{"formula": "2H-WS₂", "sg": "P6₃/mmc, #194", "xc": "rev-vdW-DF2", "atomic volume [Å³/atom]": 18.0, "lab value": "volume = 17.68 Å³/atom (diffraction)"}
{"formula": "Ba₂ZrSnO₆", "sg": "P4/mmm, #123", "xc": "MACE-MPA-0 (machine-learned potential)", "atomic volume [Å³/atom]": 15.0}
{"formula": "ordered W₀.₅Mo₀.₅Te₂", "sg": "Pmma, #51", "case": "sheet, 2-layer", "xc": "HSE06@PBE", "valence band maximum below the vacuum level [eV]": 4.82}
{"formula": "ordered Hf₀.₇₅Zr₀.₂₅N", "sg": "Pm3̄m, #221", "case": "O incorporated on the N sublattice (next to 4 Hf and 2 Zr), 1/16 substitution", "xc": "r2SCAN", "remark": "doubtful", "substitutional energy [eV]": -1.13}
{"formula": "ordered AlP₀.₂As₀.₈", "sg": "R3m, #160", "case": "neutral interstitial P, simulation box of 30 atoms", "xc": "PBE", "maximum host-atom displacement Δr_max [Å]": 1.089}
{"formula": "(101̄0) AuCuSb₂ surface", "sg": "P3̄m1, #164", "case": "7.4 Å thick layer", "xc": "PBEsol+D3", "work function φ [eV]": 4.21}
{"formula": "CrSiTe₃", "sg": "R3̄, #148", "case": "neutral interstitial Cr, 30-site supercell, all Δμ = 0 relative to the elemental phases", "xc": "PET-OMat-S (machine-learned potential)", "remark": "doubtful: it includes the strain energy of another functional's geometry", "energy of formation [eV]": 1.23}
{"formula": "ordered CoGe₀.₂₅Si₀.₇₅", "sg": "R3, #146", "case": "neutral Co vacancy defect (next to 6 Co, 2 Ge and 5 Si), simulation box of 32 atoms", "xc": "LDA", "average outward breathing displacement of the defect's nearest neighbours [Å]": -0.033, "maximum host-atom displacement Δr_max [Å]": 0.113}
{"formula": "InAlPAs", "sg": "R3m", "case": "(11-20) surface, 10.3 Å film", "xc": "PBE+D3(BJ)", "remark": "doubtful: it includes the strain energy of another functional's geometry", "specific surface energy [J m-2]": 0.75}
{"formula": "rock-salt AlAs", "sg": "Fm3̄m, #225", "case": "Hg incorporated on the Al sublattice, 1/16 substitution", "xc": "PET-OMAD-S (machine-learned potential)", "substitutional energy [eV]": 1.20}
{"formula": "Co₃NiSiGe", "sg": "Pm, #6", "xc": "MACE-MPA-0 (machine-learned potential)", "modulus of rigidity (Hill average) [GPa]": 82.95, "E_VRH [GPa]": 219.5, "ω_max(Γ) of the simulation cell [1/cm]": 355.8, "mixing energy relative to Co₃NiGe₂ and Co₃NiSi₂ in the Pm structure [meV/atom]": 3.917, "VRH Poisson's ratio": 0.323, "polycrystalline P-wave velocity [km s⁻¹]": 6.168}
{"formula": "CoNiSi4", "sg": "C2/m", "case": "(001) surface, 19.2 Å film", "xc": "LDA", "specific surface energy [J m-2]": 2.12}
{"formula": "ordered Sn₀.₁₂₅Si₀.₈₇₅", "sg": "R3, #146", "case": "Ga incorporated on the Sn sublattice, 1/4 substitution", "xc": "PBE", "a-axis lattice constant [Å]": 9.687, "cell parameter along the c axis [Å]": 5.796, "average bond length at the dopant site (4 nearest neighbors) [Å]": 2.464, "ΔV/V (per-atom volumes) [%]": -1.417}
{"formula": "(100) NbMoAs₂ surface", "sg": "Imm2, #44", "case": "6.7 Å thick layer", "xc": "PBE", "work function φ [eV]": 4.27}
{"formula": "ZrHfO4", "sg": "P-4m2", "xc": "PBE", "calculated maximum bandgap in the neighbourhood of the Fermi energy [eV]": 4.298, "calculated E_LUMO − E_HOMO [eV]": 4.298}
{"formula": "Ti₃IrSi₄", "sg": "Pm, #6", "case": "Ga incorporated on the Si sublattice (site 1 of 4), x_Ga = 25%", "xc": "PBEsol", "remark": "doubtful: the average over energy may be far from the value at the Fermi level itself, and can even change the other way", "DOS within ~0.4 eV of EF [states/eV per atom]": 0.527}
{"formula": "4H diamond (C)", "sg": "P63/mmc", "case": "(0001) surface, 12.4 Å film, hydrogen-capped", "xc": "HSEsol", "valence band maximum below the vacuum level [eV]": 3.99}
{"formula": "Ge2Si3C3Sn2", "sg": "P3m1", "case": "Al substituting for Ge (4-fold site), 25% Al", "xc": "LAK", "DOS within ~0.4 eV of EF [states/eV per atom]": 0.091}
{"formula": "alpha-cristobalite SiO₂", "xc": "PBE", "remark": "doubtful: it includes the strain energy of another functional's geometry", "E_form [eV per atom]": -2.79, "lab value": "formation enthalpy = -216.9 kcal/mol (α-cristobalite, 298 K)"}
{"formula": "GeCSi6O16", "sg": "P-4", "xc": "vdW-DF-cx", "remark": "doubtful", "direction-averaged hole mass mh (harmonic mean) [m₀]": 7.274}
{"formula": "LaNiBN", "sg": "P4/nmm, #129", "xc": "r2SCAN", "DOS within ~0.4 eV of EF [states/eV per atom]": 0.390}
{"formula": "KAlGeO4", "sg": "P63", "xc": "PBE+D3", "remark": "doubtful: it includes the strain energy of another functional's geometry", "E_form [eV per atom]": -2.32}
{"formula": "Ga₂Sc₃InN₆", "sg": "Cm, #8", "xc": "AM05", "atomic volume [Å³/atom]": 11.0}
{"formula": "In₄N₃P", "sg": "P4̄3m, #215", "case": "neutral interstitial In, 32-site supercell, all Δμ = 0 relative to the elemental phases", "xc": "r²SCAN+D4", "energy of formation [eV]": 2.38}
{"formula": "antiperovskite Y₃TlC", "case": "Ga incorporated on the Tl sublattice, 1/8 substitution", "xc": "PBEsol", "substitutional energy [eV]": 0.23}
{"formula": "wurtzite AlN", "sg": "P63mc", "case": "(10-10) surface, 16.2 Å film", "xc": "rSCAN", "valence band maximum below the vacuum level [eV]": 5.88, "lab value": "AlN (P63mc): ionisation energy = 9.5 eV (air-exposed epitaxial film, unchanged after sputter and anneal, synchrotron ARUPS)"}
{"formula": "ordered W₀.₅Mo₀.₅Se₂", "sg": "C2/m, #12", "xc": "optB88-vdW", "remark": "doubtful: it includes the strain energy of another functional's geometry", "E_form [eV per atom]": -0.57}
{"formula": "(101̄0) TaAl surface", "sg": "R3̄m, #166", "case": "6.7 Å thick layer", "xc": "PBE", "avg. NN distance rNN [Å]": 2.775, "film thickness (nucleus to nucleus) [Å]": 4.919, "minimum distance between any two atoms [Å]": 2.760}
{"formula": "(110) TiNbRu₂ surface", "sg": "Fm3̄m, #225", "case": "6.6 Å thick layer", "xc": "PET-OMAD-S (machine-learned potential)", "specific surface energy [J m-2]": 2.28}
{"formula": "NaTl-type LiCd", "sg": "Fd3̄m, #227", "xc": "PBEsol", "DOS within ~0.2 eV of EF [states/eV per atom]": 0.341, "⟨vF⟩ [10⁵ m/s]": 10.06}
{"formula": "(101̄0) LiMg₂ surface", "sg": "R32, #155", "case": "9.5 Å thick layer", "xc": "LDA", "remark": "doubtful: it includes the strain energy of another functional's geometry", "specific surface energy [J m-2]": 0.84}
{"formula": "(0001) ordered Sn₀.₅Ge₀.₅ surface", "sg": "R3̄m, #166", "case": "H-terminated 14.1 Å slab", "xc": "RPBE", "calculated Eg (direct) [eV]": 0.212}